When monoclinic BiSb3SeTe5 (No. 8) (+0.8% biaxial strain in the (010) plane) is calculated with PBE+D3(BJ), the maximum distance from Sb to its first-shell neighbors is 3.226 Å and the strain along the (010) plane normal is -0.461 %.

We ran BLYP on cubic SnAg3 (No. 221) and found that its cell volume per atom is 21 Å³/atom. In the lab, SnAg3 (Pmmn) shows a volume of 18.49 Å³/atom (diffraction).

When PbSrHfSnO6 (Pmmm) (at 9 GPa) is calculated with PBE, the a is 4.083 Å, the b lattice parameter is 5.729 Å, the lattice parameter c is 5.739 Å, the ρ is 8.509 g/cm3, the nearest-neighbor distance averaged over all atoms is 2.193 Å and the distance from oxygen to the closest atom in its first coordination shell is 2.019 Å.

When orthorhombic Sn2CuAg5 (No. 25) is calculated with PBE, the cell volume per atom is 19 Å³/atom.

We ran PBEsol on cubic SnCo2Ta (No. 225) (remark: doubtful: the cell is unstable against strain in DFT) and found that its C11 is 173.1 GPa, its C12 is 232.0 GPa and its C44 is 86.68 GPa.

When Cs2LiLaI6 (Fm-3m) is calculated with RPBE, the harmonic mean of the directional hole effective masses is 1.245 m0, the Voigt–Reuss–Hill shear modulus is 5.17 GPa, the E_VRH is 13.32 GPa, the C11 is 16.86 GPa and the C12 is 7.35 GPa.

We ran r2SCAN on a nanosheet of In2SeS (+2.4% biaxial strain in its plane) (remark: doubtful) and found that its ionization potential (IP) is 6.3 eV.

We ran SCAN on monoclinic PtCo2Fe (No. 12) and found that its density of states within about 0.2 eV of the Fermi energy is 0.655 states/eV per atom, its mean Fermi speed is 4.358 10⁵ m/s, its spin polarization near the Fermi level is -52.71 % and its maximum local spin moment is 3.062 μB.

We ran MACE-MPA-0 (machine-learned potential) on monoclinic SnGe3Si2N8 (No. 6) (+0.75% uniaxial strain along [100]) and found that its cell volume per atom is 13 Å³/atom.

When tetragonal zirconia (ZrO2) (No. 137) (+1% biaxial strain in the (110) plane) is calculated with PBEsol, the frequency of the lowest Γ-point optical mode (negative values denote imaginary frequencies) is 95.45 cm⁻¹, the direction-averaged optical dielectric constant is 5.571 and the orientationally averaged refractive index in the long-wavelength limit is 2.360. Measurements on ZrO2 (tetragonal, P42/nmc) find a refractive index of 2.05 (film, visible region, approximate). Measurements on unstrained ZrO2 (tetragonal, P42/nmc) find an electronic permittivity of 4.9 (orientation average).

When rhombohedral scandium aluminate (ScAlO3) (No. 146) (-1.5% biaxial strain in the (0001) plane, other dimensions held) is calculated with PET-MAD-S 1.6+D3(BJ) (machine-learned potential), the E_strain is 7.894 meV atom⁻¹ and the mean biaxial stress (tension positive) is -8.781 GPa.

We ran PBEsol on IrSbTe (Pca21) and found that its conduction-band effective mass is 0.57 m0.

When rhombohedral GaAlYLaO6 (No. 146) (+3% biaxial strain in the (0001) plane, other dimensions held) is calculated with PBE0@PBE, the calculated smallest direct gap is 6.021 eV.

We ran r2SCAN on hexagonal Sn3C2Ge (No. 186) and found that its cell volume per atom is 20 Å³/atom.

When wurtzite MgTe (P63mc) (-3% biaxial strain in the (10-10) plane) is calculated with HSE06@PBE, the calculated smallest direct gap is 3.141 eV. In experiments on unstrained MgTe (β, wurtzite, P63mc), the band gap is 3.49 eV (direct).

When defect chalcopyrite CdGa2Se4 (I-4) (-0.75% biaxial strain in the (110) plane) is calculated with PBE+D3, the harmonic mean of the directional hole effective masses is 0.324 m0.